DFT results

MACE-MPA-0 (machine-learned potential) run on PtCs2 (space group P63/mmc) finished: volume = 42.1 Å³ per atom
PBE run on CuAl (space group P3m1) finished: lattice constant a = 2.789 Å, lattice constant c = 12.41 Å, density = 5.393 g/cm³, mean distance to the nearest neighbour = 2.578 Å [observed: CuAl (body-centered orthorhombic): density = 5.13 g/cm³]
LDA+SOC run on ZrLi2TeO6 (space group R3), +1.6% equibiaxial strain in (0001) finished: volume = 10.6 Å³ per atom [observed: unstrained ZrLi2TeO6 (R3): volume = 10.69 Å³/atom (diffraction)]
GLLB-SC run on ZnCdTe2 (space group R3m), (0001) in-plane biaxial strain of +2%, no out-of-plane cell relaxation finished: hole mass (harmonic mean over directions) = 0.225 m_e
LDA run on TiZrGe2 (space group P-6m2), initially P3m1 finished: formation energy = -0.70 eV per atom
PBE run on NiAs-type ScTe, +1% equibiaxial strain in (0001) finished: density of states within about 0.2 eV of the Fermi level = 0.792 states/eV per atom, energy relative to the unstrained cell = 0.818 meV/atom, mean in-plane stress, positive in tension = 0.560 GPa
RPBE run on MoBi2O6 (space group Cmce) finished: theoretical smallest direct gap = 0.447 eV
PBEsol run on Ti2N2O (space group Cmc21), -1.5% equibiaxial strain in (010) finished: volume = 16.1 Å³ per atom
MACE-MPA-0 (machine-learned potential) run on IrSrBaO4 (space group I4mm) (remark: without LO-TO splitting) finished: highest zone-center phonon frequency = 555 cm⁻¹
r2SCAN run on PdS (space group P63mc) finished: longitudinal speed of sound in a polycrystal = 4.031 km/s, transverse speed of sound in a polycrystal = 1.068 km/s, elastic Debye temperature = 135.8 K
LDA run on HfSSe, 2D sheet finished: theoretical smallest direct gap = 0.747 eV
PBEsol run on CdZnS2 (space group P3m1), +2% uniaxial strain along [0001] finished: lattice constant a = 3.908 Å, lattice constant c = 19.95 Å, density = 4.567 g/cm³, mean distance to the nearest neighbour = 2.392 Å, shortest distance from Zn to its first shell of neighbours = 2.329 Å, longest distance from Zn to its first shell of neighbours = 2.378 Å
PET-OMAD-S (machine-learned potential) run on Al3P2As (space group P3m1) (remark: without LO-TO splitting) finished: highest zone-center phonon frequency = 428 cm⁻¹
r2SCAN run on Pb3SSe2 (space group C2/m), +3.6% biaxial strain in the (001) plane finished: volume = 29.4 Å³ per atom
AM05 run on B4As3Sb (space group Cm), -2% equibiaxial strain in (001) finished: volume = 14.4 Å³ per atom
PBEsol run on TiZrBa2O6 (space group P4/mmm), uniaxial [110] strain of -1% finished: volume = 13.5 Å³ per atom
PBE run on InNi6As (space group P4/mmm), -0.5% equibiaxial strain in (001) finished: strain normal to the (001) plane = 0.576 %
PET-OMat-S (machine-learned potential) run on Ni2CoRuSi8 (space group Cmmm), +2.25% equibiaxial strain in (001) finished: volume = 13.9 Å³ per atom
r2SCAN run on Fe3LaBa2O7 (space group Fmmm) finished: largest spin moment on one atom = 3.890 μB
RPBE run on Co (space group Im-3m) finished: net magnetic moment = 1.79 μB per atom [observed: saturation moment per atom = 1.41 μB (bcc)]
PBE+U run on Nb2Mn2Li2O9 (space group C2/c) finished: formation energy = -2.54 eV per atom
PBEsol run on SnGe (space group I-4m2), uniaxial [110] strain of -1% finished: mean transverse strain = 0.260 %
PBE+D3(BJ) run on ZrCl4 (space group P2/c), -4.5% axial strain along [010] at fixed cross-section finished: lowest optical phonon at the zone centre (negative if imaginary) = 46.60 cm⁻¹, mean electronic relative permittivity = 3.540, long-wavelength refractive index (mean over directions) = 1.881
PBE run on cubic BaF2 finished: lowest optical phonon at the zone centre (negative if imaginary) = 164.9 cm⁻¹, mean electronic relative permittivity = 2.332 [observed: electronic permittivity = 2.15]
MACE-MPA-0 (machine-learned potential) run on AlGa5As6 (space group C222) finished: shear modulus (Hill average) = 33.61 GPa, Young's modulus (Hill average) = 86.49 GPa
HSE06@PBE run on SnSi3C4 (space group P-43m), uniaxial [111] strain of -1.2% finished: theoretical smallest direct gap = 2.491 eV
r²SCAN+D3(BJ) run on Ga4SeS3 (space group P3m1), +0.8% equibiaxial strain in (0001) finished: theoretical smallest direct gap = 1.606 eV
PBEsol run on Ni4Pd8PtCo3 (space group R3m) finished: volume = 13.0 Å³ per atom
MEAM (force field) run on Fe2Mn (space group C2/m), +2.4% axial strain along [001] at fixed cross-section finished: energy relative to the unstrained cell = 4.740 meV/atom, uniaxial stress, positive in tension = 5.087 GPa
PBEsol run on MoHf3C4 (space group R-3m) finished: formation energy = -0.78 eV per atom
PET-OMAD-S+D3(BJ) (machine-learned potential) run on W2Se3Te (space group P-3m1), P-3m1 site ordering, fraction of unlike pairs = 24% finished: formation energy = -0.42 eV per atom
PBEsol run on YAgOTe (space group P3m1) finished: volume = 22.3 Å³ per atom